PaTa2B3O12 [C2/c], (421) surface by DFT-r2SCAN → surface energy σ 0.76 J/m^2
Mo2NH2 [Fdd2], (010) surface by DFT-r2SCAN (remark: perhaps lowered by a distortion) → surface energy σ 0.12 J/m^2
rhombohedral Ag2Cr3Hf4Si3O24 [R32] by DFT-r2SCAN → calculated VBM–CBM gap 1.73 eV
orthorhombic LiMgBi [Cmmm], gap: own, wavelength: 365, period: 100, width: 30, height: 150 by Meep, on r²SCAN → ER of the wire-grid polarizer (WGP) at 365 nm 29.4 dB, transmission of the wire grid at 365 nm 65 %
Sn4O7 [P42/m] by DFT-HSE06 → calculated VBM–CBM gap 1.03 eV
tetragonal Fe2BiO [I41/amd] by r²SCAN, from the optical spectrum → Drude plasma frequency 2.49 eV
orthorhombic Pd5Cu2In2 [Cmmm], (191) slab by DFT-r2SCAN → vacuum work function 4.67 eV
cubic Ba2AgP [Fm-3m] by DFT-HSE06 → cell volume per atom 31.4 Å³/atom
monoclinic Cs2WOF6 [Cm], (111) slab by DFT-r2SCAN → surface energy σ 0.12 J/m^2
zinc blende GeSi by r²SCAN with independent particles and G0W0's gap, at long wavelengths → independent-particle birefringence Δn in the long-wavelength limit 0.000, n(0) (IPA) 3.44
tetragonal BaSrF [P4/nmm] by DFT-r2SCAN → cell volume per atom 40.5 Å³/atom
cubic TlSb [Fm-3m], (100) slab by DFT-r2SCAN (remark: perhaps lowered by a distortion) → surface energy σ 0.28 J/m^2
monoclinic Pd3SnO8 [P21/c], temperature: 300 by DFT-r2SCAN → max. principal κ_L (300 K, BTE, r2SCAN) 37.19 W/(m·K), mean κ_lat at 300 K with no phonon–isotope scattering (r2SCAN phonon BTE) 31.79 W/(m·K), τ_4ph⁻¹/τ_tot⁻¹ for heat-carrying modes (r2SCAN-BTE, T = 300 K) 4.2 %, phonon mean free path at 50% cumulative lattice thermal conductivity at 300 K (BTE, r2SCAN) 137.4 nm, BTE-calculated LTC along the a axis at 300 K using r2SCAN 32.87 W/(m·K), κ_ph(300 K) parallel to b from the Peierls–Boltzmann equation at the r²SCAN level 26.94 W/(m·K)
cubic AcN [Fm-3m], (100) slab by DFT-r2SCAN → surface energy σ 0.52 J/m^2
tetragonal MgHgSn2P4 [I-42m], (105) slab by r²SCAN+rVV10 (remark: may be polar) → surface energy σ 0.89 J/m^2
hexagonal Ca(OH)Br [P63mc] by r²SCAN+rVV10 → enthalpy of formation -2.19 eV atom⁻¹
monoclinic La2AgAuO6 [P2/c] by DFT-r2SCAN → density ρ 7.30 g/cm^3, cohesive energy per atom 5.08 eV atom⁻¹
tetragonal YTaIr2Sb2 [I-42d], (110) slab by DFT-r2SCAN → surface energy σ 1.69 J/m^2
Sc3SiS2 [Immm] by DFT-r2SCAN → cell volume per atom 18.7 Å³/atom
Ga7AsN8 [Cm] by r²SCAN+rVV10 → enthalpy of formation -0.56 eV atom⁻¹
monoclinic Bi2O3 [C2/c] by r²SCANh → cell volume per atom 16.4 Å³/atom [lab value: Bi2O3 (P-421c): volume = 16.88 Å³/atom (diffraction)]
monoclinic Zn6Se7 [C2/c] by r²SCAN+rVV10 → density ρ 5.26 g/cm^3, formation energy with respect to competing phases 48 meV atom⁻¹, cohesive energy per atom 2.95 eV atom⁻¹
SrPb4Te5 [I4/mmm] by r²SCAN+rVV10 → density ρ 7.41 g/cm^3, formation energy with respect to competing phases 7 meV atom⁻¹, cohesive energy per atom 3.48 eV atom⁻¹
orthorhombic MoO2Cl2 [Cmc21] by DFT-r2SCAN → bulk elastic modulus 10 GPa
tetragonal Cu2AuTaTe4 [P-42m] by r²SCANh → calculated VBM–CBM gap 1.60 eV
tetragonal HfS [I41md] by derived from Boltzmann transport at a constant relaxation time (r²SCAN's bands fitted to HSE06's, with spin-orbit coupling), and from Boltzmann transport with scattering in proportion to the density of states (r²SCAN's bands fitted to HSE06's, with spin-orbit coupling) → undoped Seebeck coefficient at 300 K on which both scattering models agree 124 μV K⁻¹
monoclinic Ag2HgO2 [P21/c], (001) slab by r²SCAN+rVV10 → surface energy σ 0.79 J/m^2
triclinic LiPtO(AsO4) [P-1] by DFT-r2SCAN → magnetization M 0.00 μ_B/atom
trigonal Ca2YN2 [P-3m1] by DFT-r2SCAN → cell volume per atom 19.9 Å³/atom
cubic Cd4Se3S [P-43m], temperature: 300 by DFT-r2SCAN → max. principal κ_L (300 K, BTE, r2SCAN) 7.21 W/(m·K), mean κ_lat at 300 K with no phonon–isotope scattering (r2SCAN phonon BTE) 7.32 W/(m·K), four-phonon contribution to the total scattering rate of heat-carrying phonons at 300 K (r2SCAN) 41 %, phonon mean free path at 50% cumulative lattice thermal conductivity at 300 K (BTE, r2SCAN) 199.7 nm, BTE-calculated LTC along the a axis at 300 K using r2SCAN 7.21 W/(m·K), κ_ph(300 K) parallel to b from the Peierls–Boltzmann equation at the r²SCAN level 7.21 W/(m·K)
monoclinic Sr3Ge2N2 [P21/m] by r²SCAN+rVV10 → calculated VBM–CBM gap 0.00 eV
trigonal AlGeO3 [P-31m] by G₀W₀@r²SCAN, with spin-orbit coupling where it matters, at 300 K → G0W0 hole density-of-states effective mass 0.78 m0